Crystal & Space group & System & experiment & Method & Remark & Result \\
\hline
orthorhombic Ca$_2$In & Cmc2$_1$, orthorhombic & - & - & r2SCAN+rVV10 & doubtful: it includes the strain energy of another functional's geometry & enthalpy of formation -0.34 eV atom⁻¹ \\
Ta3SnSi & Cmmm & on the lattice of Zr3SnSi & - & PBEsol & - & mean NN distance 2.727 Å; mean first-shell distance ⟨R⟩ for the Ta site 3.062 Å \\
tetragonal MgMnCu$_2$N & P4/mmm, tetragonal & - & - & HSEsol & - & largest atomic spin magnetic moment 3.543 μ_B \\
rhombohedral Al$_7$Sb$_5$As$_2$ & R3m, rhombohedral & at a pressure of 3 GPa & - & HSE06 & - & volume per atom 26.2 Å³ per atom \\
monoclinic Al$_8$C$_2$S$_7$O & Cm, monoclinic & +1.5% (010) biaxial strain & - & PBEsol & - & m$_h$* (harmonic average over directions) 1.006 mₑ; strain energy per atom 2.421 meV per atom; average in-plane normal stress (+ tensile, − compressive) 1.429 GPa \\
orthorhombic FePtNi$_4$ & Cmmm, orthorhombic & +1.5% (100) biaxial strain & - & SevenNet-0 (machine-learned potential) & - & strain energy per atom 2.426 meV per atom; average in-plane normal stress (+ tensile, − compressive) 2.080 GPa \\
cubic Ti$_6$AuIn & Pm$\bar{3}$, cubic & at a pressure of 1.5 GPa & - & PET-OMat-S (machine-learned potential) & - & volume per atom 17.1 Å³ per atom \\
tetragonal K$_2$UO$_4$ & I4/mmm, tetragonal & +3% (100) biaxial strain & unstrained K2UO4 (I4/mmm): volume 17.62 Å³/atom (diffraction) & PBEsol & - & volume per atom 18.5 Å³ per atom \\